Computed values

| Compound | Symmetry | System | observed | Method | Remark | Calculated bandgap [eV] |
|---|---|---|---|---|---|---|
| (010)-oriented SnGe<sub>2</sub>SeTe<sub>2</sub> surface | No. 8 | 4.2 Å film | - | HSE06@PBE | - | 1.2 |
| MoSeTe | No. 160 | - | - | PBE+D3(BJ) | - | 0.6 |
| tungsten trisulfide | No. 130 | sheet, 1 layer | - | PBE+rVV10L | - | 1.1 |
| SnSi<sub>3</sub> | No. 42 | - | - | GGA-PBE | doubtful: the gap is so narrow that the bands may be crossed or inverted | 0.1 |
| PrYH6 | P4/mmm | - | - | r²SCAN | - | 0.0 |
| (11-20)-oriented cesium hexafluorobismuthate surface | No. 148 | 4.0 Å film | - | GGA-PBEsol | - | 3.6 |
| rhombohedral chromium(III) chloride | No. 148 | sheet, 1 layer | CrCl3 (2D monolayer of edge-sharing CrCl6 octahedra, R-3): band gap = 2.68 eV (monolayer, film, 4.3 K, scanning tunnelling spectroscopy) | LDA | - | 1.5 |
| (110)-oriented zinc blende aluminum nitride surface | - | 13.8 Å film | bulk AlN (zinc blende, F-43m): band gap = 5.34 eV (indirect) | HSE06@PBE | - | 4.1 |
| PtS2 | P-3m1 | sheet, 1 layer | PtS2 (P-3m1): optical gap = 1.6 eV (nanostructure, 1 layer) | HSE06 | - | 2.7 |
| CuPt-ordered InGaSb2 | R3m | (11-20) surface, 4.5 Å film | bulk Ga0.5In0.5Sb (alloy, F-43m): band gap = 0.43 eV | GGA-PBE | - | 1.1 |
| Y<sub>2</sub>Al<sub>3</sub>In<sub>3</sub>N<sub>8</sub> | No. 166 | - | - | HSE06 | - | 2.3 |
| (100)-oriented AgInBi surface | No. 44 | 8.0 Å film | - | RPBE | - | 0.0 |
| PdSn4 | Ccce | (110) surface, 8.6 Å film | - | GGA-PBE | - | 0.0 |
| HfTi<sub>3</sub>O<sub>8</sub> | No. 38 | - | - | HSE06 | - | 4.5 |
| Ga<sub>2</sub>PN | No. 156 | - | - | HSE06 | - | 0.0 |
| Mg2AsI | P3m1 | (11-20) surface, 4.1 Å film | - | HSE06@PBE | - | 2.1 |